{"compound": "SrLa2Te2F4", "space_group": "I4/mmm", "system": "+1% uniaxial strain along [001]", "method": "HSE06", "calculated Eg (direct) [eV]": 1.367}
{"compound": "C2H8Cl2N4O2Zn", "space_group": "P-1", "method": "rVV10", "calculated bandgap energy [eV]": 4.42}
{"compound": "Ta2Al3", "space_group": "Cmcm", "system": "at 10 GPa", "method": "PBEsol", "density of states within about 0.2 eV of the Fermi energy [states/eV per atom]": 0.558}
{"compound": "Nd3FeSn", "space_group": "Pm-3m", "system": "on the lattice of Sc3FeSn", "method": "PBEsol", "total magnetic moment per atom [μB/atom]": 1.92}
{"compound": "Cd5OS4", "space_group": "I-4m2", "method": "PBEsol", "hole effective mass mh* harmonically averaged over directions [m_0]": 0.240, "G_Hill [GPa]": 16.43, "aggregate Young's modulus Y (VRH) [GPa]": 45.60, "C11 [GPa]": 101.2, "C12 [GPa]": 48.15}
{"compound": "4H-Ag", "system": "+2% uniaxial strain along [11-20]", "method": "LDA", "volume per atom [Å³/atom]": 16.1, "experimental value": "unstrained Ag (P63/mmc): volume = 18.04 Å³/atom (diffraction)"}
{"compound": "CaMgTi4O10", "space_group": "Amm2", "system": "-0.5% uniaxial strain along [001]", "method": "PBEsol", "remark": "doubtful", "CBM effective mass [m_0]": 1.24}
{"compound": "Zn3V2O8", "space_group": "R-3m", "method": "MACE-MPA-0 (machine-learned potential)", "volume per atom [Å³/atom]": 11.8}
{"compound": "Cu3Al2GaSe6", "space_group": "C2", "method": "r2SCAN+D3(BJ)-ATM", "volume per atom [Å³/atom]": 21.4}
{"compound": "CaNi2Pd2Al6", "space_group": "Amm2", "method": "PET-OMat-S (machine-learned potential)", "volume per atom [Å³/atom]": 15.9}
{"compound": "AlGaS2Te", "space_group": "Pmm2", "method": "HSE06", "lattice constant a [Å]": 7.124, "unit-cell parameter b [Å]": 7.126, "lattice parameter c [Å]": 10.22, "ρ [g/cm3]": 3.692, "average nearest-neighbor distance ⟨dNN⟩ [Å]": 2.343}
{"compound": "Cs2RbKCd4P4", "space_group": "C2/m", "method": "r2SCAN", "volume per atom [Å³/atom]": 30.9}
{"compound": "KNbO3", "space_group": "Pm-3m", "system": "at 12 GPa", "method": "r2SCAN", "remark": "doubtful", "hole effective mass mh* harmonically averaged over directions [m_0]": 1.405}
{"compound": "AgAl3", "space_group": "P63/mmc", "system": "on the lattice of RuAl3", "method": "HSE06", "calculated bandgap energy [eV]": 0.00}
{"compound": "KLiCrO4", "space_group": "I-4", "method": "HSE03", "calculated Eg (direct) [eV]": 4.376}
{"compound": "Rb4AuH3", "space_group": "Fmmm", "system": "on the lattice of Cs4AuH3", "method": "PBEsol", "average nearest-neighbor distance ⟨dNN⟩ [Å]": 3.176, "Rb-site bond length averaged over the 6 nearest neighbours [Å]": 3.269}
{"compound": "Ti2MnRh2CuGa2", "space_group": "P-4m2", "method": "r2SCAN", "volume per atom [Å³/atom]": 13.5}
{"compound": "Ti2RuNiBi2", "space_group": "I-42d", "method": "HSE06", "calculated Eg (direct) [eV]": 0.855, "G_Hill [GPa]": 54.78, "aggregate Young's modulus Y (VRH) [GPa]": 145.0, "C11 [GPa]": 220.3, "C12 [GPa]": 95.07, "C13 [GPa]": 96.15}
{"compound": "BaAu2HfTe4", "space_group": "I222", "method": "PET-OMAD-S (machine-learned potential)", "remark": "without LO-TO splitting", "top zone-centre optical mode [1/cm]": 189}
{"compound": "RbYO2", "space_group": "P63/mmc", "system": "at 10 GPa", "method": "LDA", "volume per atom [Å³/atom]": 14.8}
{"compound": "ilmenite CdSnO3", "space_group": "R-3", "system": "-2.4% uniaxial strain along [1-100]", "method": "GW (G₀W₀@HSE06)", "calculated Eg (direct) [eV]": 3.194, "experimental value": "unstrained CdSnO3 (ilmenite, R-3): band gap = 3.07 eV"}
{"compound": "WMoIr2Co4", "space_group": "Amm2", "method": "HSE06", "remark": "doubtful", "ΔEf [eV atom⁻¹]": -0.06}
{"compound": "ZrZnPbAl", "space_group": "Pmmm", "system": "-2.4% biaxial strain in the (001) plane", "method": "r2SCAN", "density of states within about 0.2 eV of the Fermi energy [states/eV per atom]": 0.400, "average band velocity magnitude at EF [10⁵ m/s]": 5.983, "strain energy [meV per atom]": 8.406, "mean biaxial stress (tension positive) [GPa]": -3.045}
{"compound": "SnTeSe", "space_group": "Pmn21", "method": "PBEsol", "volume per atom [Å³/atom]": 30.0}